First-principles data

When B1 FeO ((001) plane strained biaxially by -0.5%) is calculated with SevenNet-0 (machine-learned potential), the strain energy per atom is -0.150 meV/atom and the average in-plane stress (tensile positive) is 0.478 GPa. We ran LDA on ordered Cd0.75Zn0.25Se (P1, triclinic) (cell parameters taken from Cd3ZnS4) (remark: doubtful: the cells may differ in a second way, such as a distortion that only some of them made, so their differences needn't come from the stated change) and found that its calculated min. direct gap is 0.764 eV. When NiAs-type CrSb (P63/mmc) is calculated with r2SCAN, the calculated band gap Eg is 0.0 eV. Experiment gives it a band gap of 0 eV (a metal, no gap). We ran PBE on CaZrO2S (P4/mmm) and found that its B0 is 112 GPa. We ran r2SCAN on Ca4VMn2O10 (I4/mmm) and found that its magnetic moment is 0.4 μB/atom. We ran optB88-vdW on Li5AgO2S (P4/mmm, tetragonal) (uniaxially strained by -1.5% along [100]) and found that its strain energy per atom is 0.858 meV/atom and its uniaxial stress (tension positive) is -1.320 GPa. We ran r2SCAN on Sr3LuFeO6 (R-3c, rhombohedral) and found that its magnetic moment is 0.0 μB/atom. We ran r2SCAN on BaCr2As2 (I4/mmm, tetragonal) and found that its average DOS within approximately ±0.2 eV of the Fermi level is 0.628 states/eV per atom and its largest single-site spin moment (m_max) is 2.950 μ_B. In the lab, it shows an ordered moment of 1.88 μB (for Cr, at 2 K, by neutron diffraction, on a powder). When ordered Ta0.5Nb0.5N (P-6m2, hexagonal) is calculated with PBEsol, the average DOS within approximately ±0.2 eV of the Fermi level is 0.189 states/eV per atom, the Fermi velocity averaged over the Fermi surface is 4.595 10⁵ m/s, the shear modulus (VRH average) is 216.9 GPa, the Young's modulus E in the Hill approximation is 538.7 GPa, the C11 is 645.1 GPa and the C12 is 230.3 GPa. We ran PBE on Mo6Mn6P7 (P-6, hexagonal) and found that its magnetic moment is 0.7 μB/atom. We ran GW (G0W0 from PBE) on 2H-CuAlO2 (P63/mmc) (-4.5% uniaxial strain along [0001], other dimensions held) and found that its calculated min. direct gap is 3.540 eV. When Al8As7Sb (Pm) (+2.4% uniaxial strain along [010]) is calculated with r2SCAN, the hole conductivity effective mass (directional harmonic mean) is 0.336 m_e, the strain energy per atom is 4.586 meV/atom and the uniaxial stress (tension positive) is 2.580 GPa. We ran PBEsol on ordered AlAs0.5Sb0.5 (Pmn21, orthorhombic) (uniaxially strained by -4.5% along [010]) (remark: doubtful) and found that its direction-averaged optical dielectric constant is 11.17 and its direction-averaged n(0) is 3.342. When ordered Ge0.7Si0.3 (R3m, rhombohedral) is calculated with Tersoff (force field), the frequency of the lowest Γ-point optical mode (negative values denote imaginary frequencies) is 63.89 1/cm. When ordered Ti0.5Zr0.5S2 (P-3m1, trigonal) is calculated with PBE+D3(BJ), the enthalpy of formation is -1.5 eV atom⁻¹. We ran LDA on Ag3CuCl2Br2 (R-3m, rhombohedral) and found that its enthalpy of formation is -0.6 eV atom⁻¹. We ran PBE on TaWC2 (R-3m, rhombohedral) (uniaxially strained by +1.2% along [1-100]) and found that its Fermi velocity averaged over the Fermi surface is 7.172 10⁵ m/s, its strain energy per atom is 2.233 meV/atom and its uniaxial stress (tension positive) is 5.314 GPa. We ran PBEsol on Ta2O5 (Pmmn) (+1.5% uniaxial strain along [001]) and found that its strain energy per atom is 3.081 meV/atom and its uniaxial stress (tension positive) is 4.737 GPa. We ran PBEsol on NiCu (Pm-3m) and found that its mass density is 9.360 g/cm³, its average distance from each atom to its closest neighbor is 2.415 Å, its lattice parameter along the a axis is 2.789 Å and its d_min(Ni–any atom) is 2.415 Å. We ran rev-vdW-DF2 on Hf2S2SeTe (P3m1, trigonal) and found that its mass density is 7.097 g/cm³, its average distance from each atom to its closest neighbor is 2.636 Å, its lattice parameter along the a axis is 3.616 Å, its unit-cell edge length c is 12.97 Å and its ⟨dNN⟩ (Hf site, 6-fold coordination) is 2.681 Å. When MnFe6Co (I4/mmm, tetragonal) is calculated with PBE, the mass density is 8.182 g/cm³ and the average distance from each atom to its closest neighbor is 2.455 Å. We ran PBE on cubic Rb2SnBr6 and found that its calculated min. direct gap is 1.309 eV. We ran vdW-DF on Sn3SiS4Se4 (P-3m1, trigonal) and found that its enthalpy of formation is -0.4 eV atom⁻¹. When Sn3ReS6Se2 (P3m1) is calculated with vdW-DF (remark: doubtful: it includes the strain energy of another functional's geometry), the enthalpy of formation is -0.1 eV atom⁻¹.